{"compound": "Hf2Au", "space_group": "I4/mmm", "system": "+1.5% (001) biaxial strain, out-of-plane dimension fixed", "method": "PET-MAD-S 1.6 (machine-learned potential)", "energy difference ΔE with respect to the unstrained lattice [meV per atom]": 6.817, "mean biaxial stress (tension positive) [GPa]": 3.512}
{"compound": "InGa2AlO6", "space_group": "R3", "system": "+2.4% biaxial strain in the (0001) plane, other dimensions held", "method": "PBEsol", "static relative permittivity": 16}
{"compound": "W2Mo2S3Se5", "space_group": "P3m1", "system": "-1% isotropic strain within the (0001) plane", "method": "PBE+D3(BJ)", "hole effective mass (harmonic mean over directions) [m₀]": 1.061, "energy difference ΔE with respect to the unstrained lattice [meV per atom]": 3.059, "mean biaxial stress (tension positive) [GPa]": -2.551}
{"compound": "Ag2Au7Sn2Bi", "space_group": "P3m1", "method": "PW91", "remark": "doubtful: it includes the strain energy of another functional's geometry", "formation energy from the elements [eV/atom]": 0.0}
{"compound": "wurtzite InSb", "system": "uniaxial strain ∥ [1-100]: +1.6%", "method": "PBE+D3", "remark": "without LO-TO splitting", "maximum zone-center phonon frequency (no LO-TO splitting) [cm^-1]": 173, "experiment": "unstrained InSb (zincblende, F-43m): highest zone-centre phonon 179.6 cm⁻¹ (300 K, polarized micro-Raman)"}
{"compound": "Ca4SnBi", "space_group": "P4mm", "system": "cell parameters taken from Ca4AlBi", "method": "PBE", "average DOS within approximately ±0.2 eV of the Fermi level [states/eV per atom]": 0.766}
{"compound": "P-AuBr", "system": "uniaxial strain ∥ [100]: -3%", "method": "PBE+D3(BJ)", "calculated E_g^dir [eV]": 1.478}
{"compound": "Ba2LaNbO6", "space_group": "C2/m", "system": "-2% isotropic strain within the (100) plane", "method": "PBEsol", "remark": "doubtful", "effective mass of electrons [m₀]": 0.77}
{"compound": "CsCl-type CsH", "method": "r2SCAN", "hole effective mass (harmonic mean over directions) [m₀]": 0.533}
{"compound": "FeNi2Pt", "space_group": "Pmmm", "method": "r2SCAN+rVV10", "formation energy from the elements [eV/atom]": -0.1}
{"compound": "ScAlZrO5", "space_group": "Amm2", "system": "P = 6 GPa", "method": "WC", "hole effective mass (harmonic mean over directions) [m₀]": 1.557}
{"compound": "ordered AlSe0.75S0.25", "space_group": "P3m1", "method": "r2SCAN+rVV10", "compression modulus [GPa]": 32}